Computed values

TiMo2GaC2 [P63/mmc], on the lattice of TiMo2AlC2 by DFT-PBEsol => e-ph resistivity at room temperature (I ∥ ab) 33.99 μΩ cm, ρ_ph(300 K) along c 102.8 μΩ cm, total EPC strength λ 0.435, 300 K electron mean free path 4.127 nm
HfZrGe2O8 [I-4m2], -1.5% biaxial strain in the (100) plane by DFT (LDA) => calculated minimum direct band gap 4.515 eV
B4N3P [P3m1] by HISS => calculated E_g 0.00 eV
WCoCu [Imm2, orthorhombic] by DFT-HSE06 => E_form 0.53 eV per atom
Rb2KInI4 [P2/m, monoclinic] by DFT-PBEsol => Debye temperature (elastic) 113.9 K
CaCuTeF [P4/nmm, tetragonal], under biaxial strain of +1.5% in the (001) plane, other dimensions fixed by DFT-r2SCAN => calculated minimum direct band gap 2.105 eV
TiAgB [Cmcm] by DFT-PBEsol => calculated E_g 0.00 eV
CdZn4Se4Te [Cm] by PET-OMAD-S (machine-learned potential) => volume 24.5 Å^3/atom
AuCu2Zn [I-4m2, tetragonal] by MACE-MPA-0 (machine-learned potential) (remark: without LO-TO splitting) => highest optical phonon frequency at Γ 186 cm⁻¹
In4AlSb3P2 [Cm], +0.5% biaxial strain in the (001) plane by DFT-r2SCAN => longest Al bond length in the first coordination shell 2.688 angstrom, strain perpendicular to the (001) plane -0.486 %
RbK2TlBr4 [P2/m], +2.4% biaxial strain in the (001) plane by DFT-PBEsol (remark: without LO-TO splitting) => highest optical phonon frequency at Γ 123 cm⁻¹
Ca3W2N6 [I4/mmm, tetragonal] by DFT-PBEsol => E_form -1.03 eV per atom
2H-CuAlO2 [P63/mmc], -2% biaxial strain in the (11-20) plane by DFT-r2SCAN => lowest optical phonon frequency at Γ (imaginary shown as negative) 62.50 cm⁻¹, average lattice thermal conductivity at room temperature 69.62 W/m-K, lattice contribution to the thermal conductivity normal to the c axis at room temperature 64.07 W/m-K, c-axis lattice thermal conductivity at room temperature 80.72 W/m-K, direction-averaged lattice contribution to the thermal conductivity at room temperature with every element isotopically pure 70.78 W/m-K [observed: unstrained CuAlO2 (delafossite, R-3m): thermal conductivity = 3.5 W/(m K) (298 K, bulk material), thermal conductivity = 3.5 W/(m K) (298 K)]
NbPtS2Se2 [P-3m1, trigonal] by r2SCAN+D3(BJ) (remark: without LO-TO splitting) => highest optical phonon frequency at Γ 371 cm⁻¹
ZrNiAl-type YPdAl by DFT-HSE06 (remark: doubtful: the average over energy may be far from the value at the Fermi level itself, and can even change the other way) => electronic density of states near the Fermi level (within about 0.2 eV) 0.547 states/eV per atom
YBr2Cl [P1] by PBE0 => calculated E_g 5.93 eV
La2Mn2O3Se2 [I4/mmm, tetragonal] by TASK => net spin moment 0.00 Bohr magnetons per atom
W8Hg [I4/mmm, tetragonal] by DFT-r2SCAN (remark: without LO-TO splitting) => highest optical phonon frequency at Γ 214 cm⁻¹
Mo3C2 [R-3c, rhombohedral] by DFT-r2SCAN => volume 11.7 Å^3/atom
YAsO3 [R3m, rhombohedral] by DFT-r2SCAN => hole eff. mass (directional harmonic avg.) 2.955 m0, maximum phonon frequency at Γ (simulation cell) 776.6 cm⁻¹
Pd2InF8 [C2/m], +0.5% uniaxial strain along [010] by DFT-PBEsol => volume 13.9 Å^3/atom
Bi2O2S (bismuth oxysulfide) [P-3m1, trigonal], under biaxial strain of +2% in the (0001) plane, other dimensions fixed by DFT-r2SCAN (remark: without LO-TO splitting) => highest optical phonon frequency at Γ 383 cm⁻¹
ZrAgPdAl [F-43m, cubic] by r2SCAN+SOC => E_form -0.52 eV per atom
LuSc2InGaN5 [Imm2, orthorhombic] by DFT-HSE06 (remark: doubtful: the cell and its end members may not have kept one structure) => energy relative to the composition-weighted average of Sc3InGaN5 and Lu3InGaN5 in their Imm2 forms 19.44 meV atom⁻¹
VPdGe [P-62m, hexagonal] by HISS (remark: not the ground state) => calculated E_g 0.00 eV
c-zirconia by SCAN+rVV10 (remark: doubtful: it includes the strain energy of another functional's geometry) => relative total energy (P21/c phase taken as zero) 44.81 meV atom⁻¹
Sr2Au2GeSi [P4mm] by PET-OMat-S (machine-learned potential) => volume 25.1 Å^3/atom
RhSn2 [Fm-3m], -1% biaxial strain in the (001) plane by WC => volume 21.0 Å^3/atom [observed: unstrained RhSn2 (I4/mcm): volume = 19.37 Å³/atom (diffraction)]
Zn2SiO4 [I-42d] by DFT-r2SCAN => calculated E_g 3.40 eV [observed: Zn2SiO4 (willemite, R-3): band gap = 5.4 eV]
BaSO4 [Cmcm] by DFT-PBEsol (remark: without LO-TO splitting) => highest optical phonon frequency at Γ 1101 cm⁻¹ [observed: BaSO4 (Pnma): highest zone-centre phonon = 1166 cm⁻¹ (295 K, Raman spectroscopy)]
Pb4CaTe5 [I4/mmm, tetragonal] by DFT-PBEsol => elastic constant C13 6.60 GPa, elastic constant C33 118.6 GPa, elastic constant C44 13.79 GPa, ν_VRH 0.255, polycrystalline P-wave velocity 3.219 km s⁻¹, isotropic aggregate V_S 1.846 km s⁻¹
BeZnSe2 [P-4m2, tetragonal], uniaxially strained by +1% along [001] by SOGGA => E_strain 0.386 meV atom⁻¹, uniaxial stress (+ tensile, − compressive) 0.711 GPa